Simulation summary

Calculations on SbAlPAs in P3m1 with PBEsol yield a volumetric mass density of 3.996 g/cm³, a nearest-neighbor distance averaged over all atoms of 2.474 angstrom, an a of 3.931 angstrom, a c of 7.905 angstrom and an average Sb-site bond length (4 nearest neighbors) of 2.807 angstrom.
Calculations on WSiC2 in Pm with PBE yield a formation enthalpy of 0.26 eV atom⁻¹.
Experimentally, unstrained BN (F-43m) has a volume of 5.91 Å³/atom (diffraction). Calculations on w-BN in P63mc (-1.6% biaxial strain in the (11-20) plane) with PBE yield an atomic volume of 5.8 Å³/atom.
With HSE06@PBE, we obtain for MgZnSnO4 in Imma (+3% biaxial strain in the (001) plane) a computed minimum direct band gap of 3.300 eV.
Calculations on Co2Cu2AlGaAs2 in Pm (-1.2% biaxial strain in the (100) plane) with PBE yield a longest Ga bond length in the first coordination shell of 2.894 angstrom and an ε⊥ (normal to the (100) plane) of 1.498 %.
When AlPO4 (phase not stated) is measured, the optical gap is 8.1 eV. Calculations on berlinite AlPO4 in P3221 with HSE06 yield a computed Eg of 7.43 eV.
Calculations on CoNiSi4 in Fd-3m with PBE yield a formation enthalpy of -0.45 eV atom⁻¹.
Calculations on Pb3ZrHf2O9 in Cmmm with LDA (remark: doubtful: it includes the strain energy of another functional's geometry) yield a formation enthalpy of -2.77 eV atom⁻¹.
Calculations on NaCl-type scandium arsenide with PW91 yield a N(E) within ~0.2 eV of EF of 0.135 states/eV per atom.
With LDA, we obtain for W3MoO12 in P4/mmm (+1% biaxial strain in the (110) plane) an ε⊥ (normal to the (110) plane) of -0.790 %.
With PBEsol, we obtain for MgCdSn2O6 in R3 a directionally averaged hole effective mass (harmonic mean) of 2.294 m_e.
Calculations on GaScAlInN4 in Cm with PET-MAD-S 1.6 (machine-learned potential) yield an atomic volume of 10.3 Å³/atom.
Calculations on SiGe in P-3m1 with revPBE yield a formation enthalpy of 0.04 eV atom⁻¹.
Calculations on In2AlN2As in P3m1 with PBEsol yield a volumetric mass density of 5.847 g/cm³, a nearest-neighbor distance averaged over all atoms of 2.124 angstrom, an a of 3.220 angstrom, a c of 11.37 angstrom and an average N-site bond length (4 nearest neighbors) of 2.053 angstrom.
With PBE, we obtain for YGaN2 in P3m1 a directionally averaged hole effective mass (harmonic mean) of 3.579 m_e.
With PBEsol, we obtain for HfZr2Ni3Al3 in Amm2 (+2.25% biaxial strain in the (001) plane) a longest Al bond length in the first coordination shell of 3.040 angstrom and an ε⊥ (normal to the (001) plane) of -2.001 %.